hexagonal ReB2: calculated and measured properties

Poisson's ratio. Measurements give 0.21 (hexagonal ReB2 type, 295 K, resonant ultrasound spectroscopy) and 0.163 (polycrystal, 300 K, resonant ultrasound spectroscopy). Calculations give 0.178 with HSE06 hybrid DFT, 0.184 with vdW-DF3-opt2, 0.181 with PBE0, 0.181 with B3LYP, 0.184 with DFT (PBEsol), 0.179 with rVV10, 0.182 with DFT (PBE), 0.188 with PET-OMAD-S (machine-learned potential), 0.186 with DFT-LDA, 0.178 with vdW-DF2, 0.179 with r²SCAN0, 0.178 with r2SCAN meta-GGA, 0.181 with RPBE and 0.182 with MS2.

C44. Experiment gives 269 GPa (hexagonal ReB2 type, 295 K, resonant ultrasound spectroscopy). Calculations give 252 GPa with rVV10, 292 GPa with HSE06 hybrid DFT, 262 GPa with DFT (PBE), 278 GPa with DFT (PBEsol), 278 GPa with r2SCAN meta-GGA, 292 GPa with PBE0, 220 GPa with vdW-DF2, 285 GPa with r²SCAN+D3, 285 GPa with DFT-LDA, 302 GPa with HSEsol, 278 GPa with MS2, 260 GPa with BEEF-vdW, 224 GPa with BLYP and 254 GPa with B3LYP.

C33. In the lab it is 1023 GPa (hexagonal ReB2 type, 295 K, resonant ultrasound spectroscopy). Calculations give 1078 GPa with r2SCAN meta-GGA, 1008 GPa with BEEF-vdW, 1158 GPa with r²SCAN0, 1173 GPa with HSE06+D3, 993 GPa with RPBE, 1118 GPa with HSE06 hybrid DFT, 1097 GPa with DFT-LDA, 1145 GPa with HSEsol, 1126 GPa with PBE0, 1063 GPa with DFT (PBEsol), 990 GPa with rVV10, 1020 GPa with DFT (PBE), 999 GPa with revPBE and 1020 GPa with rev-vdW-DF2.

Thermal expansion at 300 K. Experiment gives 4.8 10⁻⁶/K (along c, 300 K, high-temperature X-ray powder diffraction) and 4.5 10⁻⁶/K (in the basal plane, 300 K, high-temperature X-ray powder diffraction). Calculations give 3.9 10⁻⁶/K with r2SCAN meta-GGA, 3.691 10⁻⁶/K with DFT (PBEsol), 3.8 10⁻⁶/K with PBEsol, quasi-harmonic to first order, 3.9 10⁻⁶/K with PBEsol, fully quasi-harmonic, 3.9 10⁻⁶/K with r²SCAN, quasi-harmonic to first order and 4.177 10⁻⁶/K with PET-OMAD-S (machine-learned potential).

C13. In the lab it is 185 GPa (295 K, resonant ultrasound spectroscopy). Calculations give 140 GPa with DFT-LDA, 123 GPa with optB88-vdW, 129 GPa with vdW-DF-cx, 119 GPa with BEEF-vdW, 133 GPa with HSEsol, 128 GPa with HSE06 hybrid DFT, 133 GPa with DFT (PBEsol), 124 GPa with DFT (PBE), 125 GPa with PBE0, 114 GPa with BLYP, 105 GPa with vdW-DF2, 128 GPa with PBE+D3, 127 GPa with rev-vdW-DF2 and 126 GPa with r2SCAN meta-GGA.

Bulk modulus. Measurements give 334 GPa, 360 GPa (hexagonal ReB2, synchrotron powder XRD in diamond anvil cell), 317 GPa (polycrystal, 300 K, resonant ultrasound spectroscopy) and 383 GPa (hexagonal ReB2 type, 295 K, resonant ultrasound spectroscopy). Calculations give 354 GPa with r2SCAN meta-GGA, 368 GPa with HSE06 hybrid DFT, 361 GPa with MS2, 361 GPa with revTPSS, 380 GPa with HSEsol, 339 GPa with DFT (PBE), 388 GPa with HSE06+D3, 357 GPa with DFT (PBEsol), 360 GPa with r²SCAN+D4, 369 GPa with DFT-LDA, 305 GPa with PET-OMAD, Reuss's bound at 300 K, on a structure that the potential relaxed and DFT didn't, 255 GPa with PET-MAD, Reuss's bound at 300 K, on a structure that the potential relaxed and DFT didn't, 372 GPa with PBE0 and 353 GPa with RPA, on the r²SCAN structure.